Calculated properties

Calculations on Sc17TaMo2TcO36 (P1) with HSE yield a theoretical VBM–CBM gap of 2.25 eV.
Calculations on Ba3CaF8 (I4/mmm) with HSE yield a theoretical VBM–CBM gap of 8.51 eV.
With HSE, we obtain for ordered In0.5Ga0.5N (P-4m2) a theoretical VBM–CBM gap of 1.03 eV. Experimentally, In0.5Ga0.5N (alloy, wurtzite, P63mc) has a band gap of 1.75 eV (film, 295 K, optical absorption).
Calculations on TiO2 (Pbcn) with HSE yield a theoretical VBM–CBM gap of 3.60 eV. In the lab, TiO2 (tetragonal) shows a band gap of 3.05 eV.